Simulation summary

## NaIrS2 (space group P-3m1)
DFT-HSE06 results
calculated smallest direct gap: 2.410 eV
hole mass (harmonic mean over directions): 0.934 m_e

## PbTi2O5 (space group Pmmn), (100) slab, 5.6 Å thick
DFT-HSE06 results
calculated smallest direct gap: 4.071 eV

## SrCaHgAs2 (space group Cmc21), (110) slab, 12.7 Å thick
WC results
calculated smallest direct gap: 0.596 eV

## GaAlTe3 (space group Cc), (010) slab, 6.3 Å thick
DFT-HSE06 results
calculated smallest direct gap: 1.621 eV

## pyrite-type plumbic oxide (space group Pa-3), (110) slab, 3.8 Å thick
DFT-HSE06 results
calculated smallest direct gap: 1.940 eV

## fergusonite lutetium orthoniobate (space group C2/c), (010) slab, 16.2 Å thick
DFT-HSE06 results
calculated smallest direct gap: 5.010 eV

## YScO4 (space group Cm)
HISS results
calculated smallest direct gap: 6.505 eV

## LiTl2GaF6 (space group P-3m1), (11-20) surface, 11.7 Å film
HSEsol results
calculated smallest direct gap: 6.035 eV

## ordered Mg0.25Cd0.5Zn0.25Se (space group P3m1)
DFT-PBEsol results
calculated smallest direct gap: 0.895 eV

## Cd2ZnSe3 (space group P31m), (10-10) slab, 6.3 Å thick
DFT-r2SCAN results
calculated smallest direct gap: 2.373 eV
experiment: bulk Cd2ZnSe3 (alloy, P63mc): band gap 1.99 eV (295 K, photoluminescence)

## Cs2PbCl2At2 (space group I4/mmm), (100) surface, 5.7 Å film
HSEsol results
calculated smallest direct gap: 3.657 eV

## Al3BN2P2 (space group P3m1), (11-20) surface, 6.6 Å film
r²SCAN+D3(BJ)-ATM results
calculated smallest direct gap: 2.042 eV